Calculations on VO2 (P21/c) with DFT (r2SCAN) yield a lattice parameter a of 4.739 Å, a unit-cell edge length b of 4.791 Å, a unit-cell parameter c of 4.941 Å, a D_calc of 5.007 g/cc, a mean nearest-neighbor separation of 1.913 Å and a lattice parameter β (conventional cell) of 101.2 °. As measured, it has a = 5.759, b = 4.531, c = 5.391 Å (single crystal, 300 K, synchrotron single-crystal X-ray diffraction, on the paper's own axes) and a density of 4.65 g/cm³ (specific gravity).

With hybrid DFT (HSE06), we obtain for SnS (P21/m) (+1.5% biaxial strain in the (010) plane) a lattice parameter a of 4.403 Å, a unit-cell edge length b of 3.985 Å, a unit-cell parameter c of 6.088 Å, a D_calc of 4.923 g/cc, a mean nearest-neighbor separation of 2.630 Å and a minimum first-shell coordination distance d_min of S of 2.630 Å. Experiment gives unstrained SnS (Pnma) a density of 5.08 g/cm³ (288 to 298 K).

With HSE06+D3, we obtain for CO₂ (carbon dioxide) (P4₂/mnm, no. 136) (remark: doubtful: two programs disagree under rVV10) a lattice parameter a of 4.337 Å.

Calculations on TiRuSi (Pnma, no. 62) (under biaxial strain of -3% in the (001) plane) with DFT (r2SCAN) yield a lattice parameter a of 5.938 Å, a unit-cell edge length b of 3.858 Å, a unit-cell parameter c of 7.373 Å, a D_calc of 6.962 g/cc, a mean nearest-neighbor separation of 2.467 Å and a minimum first-shell coordination distance d_min of Ru of 2.378 Å.

Calculations on Ti₃RuZn₂ (P4/mmm, no. 123) (under uniaxial strain of +2% in the [001] direction) with DFT (r2SCAN) yield a lattice parameter a of 3.082 Å, a unit-cell parameter c of 9.515 Å, a D_calc of 6.896 g/cc, a mean nearest-neighbor separation of 2.684 Å, a minimum first-shell coordination distance d_min of Ru of 2.654 Å and a longest Ru bond length in the first coordination shell of 2.654 Å.

With DFT (r2SCAN), we obtain for Ag9InSn2 (P-6m2) (+1.5% biaxial strain in the (0001) plane) a lattice parameter a of 3.117 Å, a unit-cell parameter c of 28.00 Å, a D_calc of 9.323 g/cc, a mean nearest-neighbor separation of 2.906 Å, a minimum first-shell coordination distance d_min of Sn of 3.049 Å and a longest Sn bond length in the first coordination shell of 3.117 Å.

Calculations on Ti₂Cr (I4/mmm, no. 139) with DFT (r2SCAN) yield a lattice parameter a of 3.072 Å, a unit-cell parameter c of 9.598 Å, a D_calc of 5.417 g/cc, a mean nearest-neighbor separation of 2.586 Å, a minimum first-shell coordination distance d_min of Cr of 2.586 Å and a longest Cr bond length in the first coordination shell of 2.586 Å.

Calculations on Tl5Br4I (C2/m) with DFT (r2SCAN) yield a lattice parameter a of 15.80 Å, a unit-cell edge length b of 4.783 Å, a unit-cell parameter c of 11.68 Å, a D_calc of 6.343 g/cc, a mean nearest-neighbor separation of 3.341 Å and a lattice parameter β (conventional cell) of 119.4 °.

With DFT (r2SCAN), we obtain for ordered PbS₀.₄Se₀.₂Te₀.₄ (C2/m, no. 12) a lattice parameter a of 14.63 Å, a unit-cell edge length b of 4.409 Å, a unit-cell parameter c of 10.80 Å, a D_calc of 7.858 g/cc, a mean nearest-neighbor separation of 3.056 Å and a lattice parameter β (conventional cell) of 119.5 °.

With DFT (r2SCAN), we obtain for CdPbSeTe (P4/nmm) a lattice parameter a of 4.469 Å, a unit-cell parameter c of 11.88 Å, a D_calc of 7.370 g/cc, a mean nearest-neighbor separation of 2.779 Å, a minimum first-shell coordination distance d_min of Se of 2.653 Å and a longest Se bond length in the first coordination shell of 3.160 Å.

With DFT (r2SCAN), we obtain for Mg₄Zn₃O₇ (R-3m, no. 166) (under biaxial strain of -2% in the (0001) plane) a lattice parameter a of 2.933 Å, a unit-cell parameter c of 51.83 Å, a D_calc of 5.228 g/cc, a mean nearest-neighbor separation of 2.086 Å, a minimum first-shell coordination distance d_min of Zn of 2.115 Å and a longest Zn bond length in the first coordination shell of 2.122 Å.

With r²SCAN+rVV10, we obtain for V₂CrTe₆ (C2/m, no. 12) a lattice parameter a of 14.36 Å, a unit-cell edge length b of 3.717 Å, a unit-cell parameter c of 9.144 Å, a D_calc of 6.491 g/cc, a mean nearest-neighbor separation of 2.684 Å and a lattice parameter β (conventional cell) of 105.5 °.